{"compound": "Ga4Al4N7As", "space_group": "Cm", "method": "DFT (LDA)", "electronic density of states near the Fermi level (within about 0.4 eV) [states/eV per atom]": 0.038}
{"compound": "rhombohedral Bi6TeO12", "space_group": "R-3", "method": "DD-r2SCANH", "calculated largest spacing between adjacent energy levels near the Fermi level [eV]": 4.429, "calculated gap between the highest occupied and lowest unoccupied levels [eV]": 4.429}
{"compound": "AsP", "space_group": "P3m1", "system": "sheet, 4 layers", "method": "DFT (r2SCAN)", "calculated min. direct gap [eV]": 1.136, "measured": "bulk AsP (alloy, Cmce): band gap = 0.23 eV (FTIR absorption)"}
{"compound": "FeGa3", "space_group": "P42/mnm", "system": "Au substituting for Ga (2-fold site), 4.17% Au", "method": "DFT (r2SCAN)", "remark": "doubtful", "calculated gap between the highest occupied and lowest unoccupied levels [eV]": 0.000}
{"compound": "CrInSe3", "space_group": "Cmc21", "method": "r2SCAN+rVV10", "volume per atom [Å^3/atom]": 23.8}
{"compound": "rhombohedral Pt3B2", "space_group": "R-3c", "method": "DFT (r2SCAN)", "formation energy per atom [eV atom⁻¹]": -0.25}
{"compound": "tetragonal Hg3PbSe4", "space_group": "I-42m", "method": "DFT-PBEsol", "elastic stiffness constant C33 [GPa]": 52.65, "elastic stiffness constant C44 [GPa]": 2.93, "highest phonon frequency at q = 0 for the cell used in the calculation [cm^-1]": 163.1, "Poisson's ratio (Voigt–Reuss–Hill average)": 0.451, "longitudinal wave velocity of the polycrystalline aggregate [km/s]": 2.639, "transverse sound velocity vt of the polycrystalline aggregate [km/s]": 0.788}
{"compound": "monoclinic Hg2CdSeTe2", "space_group": "Cm", "system": "neutral interstitial Cd, 36-atom cell, from the pure elements", "method": "hybrid DFT (HSE06)", "remark": "doubtful: it includes the strain energy of another functional's geometry", "defect formation enthalpy ΔHf [eV]": 1.85}